{"compound": "AlB2-type B2Cr", "method": "HSEsol", "m_spin(Cr) [Bohr magnetons]": 2.27, "experiment": "ordered moment = 0.5 μB (hexagonal C32 (AlB2-type), single crystal, for Cr, neutron scattering)"}
{"compound": "orthorhombic BCr", "method": "B3LYP", "m_spin(Cr) [Bohr magnetons]": 1.16}
{"compound": "Cr5Ge3", "space_group": "No. 140", "method": "AM05", "m_spin(Cr) [Bohr magnetons]": 0.00}
{"compound": "Cr23C6", "space_group": "Fm-3m", "method": "r2SCAN", "m_spin(Cr) [Bohr magnetons]": 2.24}
{"compound": "spinel Cr2HgSe4", "method": "OFR2", "m_spin(Cr) [Bohr magnetons]": 2.80, "experiment": "ordered moment = 3 μB (for Cr, 2 K, saturation magnetization per Cr ion)"}
{"compound": "cubic CrN", "method": "vdW-DF2", "m_spin(Cr) [Bohr magnetons]": 2.20, "experiment": "ordered moment = 2.4 μB (for Cr, in the orthorhombic phase below the Néel point, by neutron diffraction)"}
{"compound": "bcc Cr", "method": "RPBE", "m_spin(Cr) [Bohr magnetons]": 1.43, "experiment": "ordered moment = 0.4 μB (bcc, for Cr, approximate value)"}
{"compound": "orthorhombic AsCr", "method": "PBE+U", "m_spin(Cr) [Bohr magnetons]": 3.32, "m_spin(As) [Bohr magnetons]": 0.35, "experiment": "ordered moment = 1.67 μB (MnP type, for Cr, double-helix order)"}
{"compound": "tetragonal Cr5Si3", "method": "revPBE+D3", "m_spin(Cr) [Bohr magnetons]": 0.00, "m_spin(Si) [Bohr magnetons]": 0.00}
{"compound": "magnesiochromite (Cr2MgO4)", "method": "LDA", "m_spin(Cr) [Bohr magnetons]": 2.22, "experiment": "ordered moment = 2.2 μB (spinel, for Cr)"}
{"compound": "CrP4", "space_group": "No. 15", "method": "AM05", "m_spin(Cr) [Bohr magnetons]": 0.00}
{"compound": "CrOCl", "space_group": "Pmmn", "method": "revPBE", "remark": "it relaxed far from the starting structure", "m_spin(Cr) [Bohr magnetons]": 2.45}
{"compound": "1T-CrTe2", "space_group": "P-3m1", "method": "revPBE", "m_spin(Cr) [Bohr magnetons]": 2.67}
{"compound": "CrF3", "space_group": "No. 167", "method": "B3LYP", "m_spin(Cr) [Bohr magnetons]": 2.41, "experiment": "ordered moment = 3 μB (rhombohedral VF3 type, for Cr, neutron diffraction)"}
{"compound": "CrO2Pd delafossite", "method": "RPBE", "m_spin(Cr) [Bohr magnetons]": 2.29, "experiment": "ordered moment = 2.2 μB (delafossite, single crystal, for Cr, 2 K, single-crystal neutron diffraction)"}
{"compound": "α-Cr2O3", "system": "lattice parameters and atomic positions from r2SCAN+U", "method": "PBEsol with its own U and V", "m_spin(Cr) [Bohr magnetons]": 2.46, "experiment": "ordered moment = 2.8 μB (for Cr, 4.2 K)"}